Computed values

Crystal & Space group & System & measured & Theory & Remark & Theoretical band gap [eV] \\
\hline
LaRu3Si2 & P6/mmm, no. 191 & under biaxial strain of +2% in the (10-10) plane & unstrained LaRu3Si2 (phase not stated): band gap = 0 eV (a metal, no gap) & PBEsol & - & 0.00 \\
Ca3PCl3 & Pm-3m & - & - & HSE06 & - & 2.84 \\
Ag2CeAs2 & P-3m1, no. 164 & - & - & TASK & - & 0.61 \\
GeBi2Sb2Te7 & P-3m1 & -3% uniaxial strain along [11-20] & - & HSE06@PBE & doubtful: the step to a band edge, which was taken from another method's bands, may not hold here & 0.31 \\
Cr3Si-type Nb3Si & - & pressure: 8 GPa & Nb3Si (Pm-3n) at ambient pressure: band gap = 0 eV (a metal, no gap) & r2SCAN & - & 0.00 \\
h-BN & P63/mmc, no. 194 & - & band gap = 6.4 eV (hexagonal, approximate) & PBE0 & - & 5.57 \\
Bi2Te3 & R-3m & - & band gap = 0.15 eV (0 K) & LAK & - & 0.57 \\
ordered SnS0.25Se0.75 & Pm, no. 6 & uniaxial strain ε = +1% along [001] & unstrained SnS0.25Se0.75 (alloy, Pnma): band gap = 0.94 eV (300 K) & HSEsol & - & 1.06 \\
ScInN2 & P4/mmm & - & - & HSE06 & - & 1.71 \\
ordered InGa0.5Al0.5O3 & Cm, no. 8 & under biaxial strain of -0.5% in the (100) plane & - & PBE & - & 1.64 \\
PbSi2 & P3m1 & - & - & revPBE & - & 0.00 \\
TiCo2Al & P4/mmm, no. 123 & uniaxial strain ε = -4.5% along [001] & - & PBEsol & - & 0.00 \\